Calculated properties

| formula | space group | case | observed | functional | remark | result |
|---|---|---|---|---|---|---|
| In3Al2P3Sb2 | R3m | - | - | PBEsol | - | formation enthalpy -0.16 eV atom⁻¹ |
| Ba2AlTaO6 | Fm-3m | - | - | HSE06+BSE | - | electron–hole binding energy of the lowest direct excitonic state 0.764 eV; index of refraction at 589 nm (excitons included) 2.200 |
| MoPt5 | Cmmm | - | - | BLYP+SOC | - | electronic density of states near the Fermi level (within about 0.2 eV) 1.085 states/eV per atom |
| chalcopyrite BeGeN2 | - | under biaxial strain of +0.8% in the (100) plane | - | PBEsol | without LO-TO splitting | maximum zone-center phonon frequency (no LO-TO splitting) 767 cm⁻¹ |
| half-Heusler TiRhSb | - | - | - | PET-OMat-S (machine-learned potential) | - | bulk modulus B 149 GPa |
| CuC2NH2Br | P-1 | under biaxial strain of -2.4% in the (010) plane | - | DSH+SOC | - | calculated direct band gap 3.803 eV |
| IrRuO4 | Cmmm | 1 + 1 superlattice | - | SCAN+rVV10 | - | formation enthalpy -1.14 eV atom⁻¹ |
| CaCO3 | Imm2 | - | - | B3PW91 | - | calculated direct band gap 7.304 eV |
| CoPdPt2Ni4Ge2Si2 | I4mm | - | - | mBEEF | - | cell volume per atom 12.4 Å³ per atom |
| TaIr5 | Cmmm | +1.5% biaxial strain in the (001) plane, other dimensions held | - | PBEsol | - | electronic density of states near the Fermi level (within about 0.2 eV) 0.638 states/eV per atom; strain energy per atom 16.15 meV per atom; direction-averaged in-plane stress σ_ip (positive for tension) 11.45 GPa |
| RbMg4Sb3 | P4/mmm | - | - | optB86b-vdW | - | m_e* 0.37 mₑ |
| ZnV2O6 | Amm2 | P = 8 GPa | ZnV2O6 (C2/m) at ambient pressure: band gap 2.09 eV (powder, diffuse reflectance) | PBEsol | - | calculated band gap 1.44 eV |